Computed values

Ta-Pt-Co-Al compound TaPtCoAl [P4mm]; DFT-PBEsol (remark: without LO-TO splitting); highest zone-center phonon frequency 354 cm⁻¹
carbon dioxide [P4_2/mnm], under an applied pressure of 4 GPa; rVV10 (remark: without LO-TO splitting); highest zone-center phonon frequency 2284 cm⁻¹ [measured: CO2 (alpha-CO2 (cubic), Pa-3): highest zone-centre phonon = 2344 cm⁻¹ (film, 65 K, infrared transmission spectroscopy)]
MgZn4S5 [I-4]; r2SCAN+D3(BJ)-ATM (remark: without LO-TO splitting); highest zone-center phonon frequency 370 cm⁻¹
ZrLiRb2OF5 [I4mm]; SevenNet-l3i5 (machine-learned potential) (remark: without LO-TO splitting); highest zone-center phonon frequency 736 cm⁻¹
trifluorosilane [Cmc2_1]; rVV10 (remark: without LO-TO splitting); highest zone-center phonon frequency 2334 cm⁻¹
BaBeSbH [P3m1]; PET-OMAD-S (machine-learned potential) (remark: without LO-TO splitting); highest zone-center phonon frequency 1465 cm⁻¹
LiCa2O2Br [R-3m]; SevenNet-0 (machine-learned potential) (remark: without LO-TO splitting); highest zone-center phonon frequency 755 cm⁻¹
PdAl2 [P-62m]; DFT-PBEsol (remark: without LO-TO splitting); highest zone-center phonon frequency 362 cm⁻¹
ordered Pt2Ge0.5Si0.5 [P4mm]; PET-OMat-S (machine-learned potential) (remark: without LO-TO splitting); highest zone-center phonon frequency 441 cm⁻¹
ScSbNi2O6 [R3], ε_biax = -1.5% in the (11-20) plane, all other strains zero; DFT-PBEsol (remark: not the ground state; without LO-TO splitting); highest zone-center phonon frequency 689 cm⁻¹ [measured: unstrained ScSbNi2O6 (R3): highest zone-centre phonon = 723 cm⁻¹ (polycrystal, unpolarised Raman)]
ordered K0.25Rb0.75ClF [Amm2]; DFT-PBEsol (remark: without LO-TO splitting); highest zone-center phonon frequency 427 cm⁻¹
Rb2BaMgSb2 (rubidium barium magnesium antimonide) [P-4m2]; DFT-PBEsol (remark: without LO-TO splitting); highest zone-center phonon frequency 167 cm⁻¹
W-Rh-Al compound WRh2Al [P4/mmm]; DFT (LDA) (remark: without LO-TO splitting); highest zone-center phonon frequency 359 cm⁻¹
TaCrSrBaO6 [F-43m], under an applied pressure of 4 GPa; MACE-MPA-0 (machine-learned potential) (remark: not the ground state; without LO-TO splitting); highest zone-center phonon frequency 817 cm⁻¹
SnPb5Te6 [P-31m]; DFT (LDA) (remark: without LO-TO splitting); highest zone-center phonon frequency 112 cm⁻¹
Rb4MgP2 (rubidium magnesium phosphide) [R-3m]; PET-MAD-S 1.6 (machine-learned potential) (remark: without LO-TO splitting); highest zone-center phonon frequency 457 cm⁻¹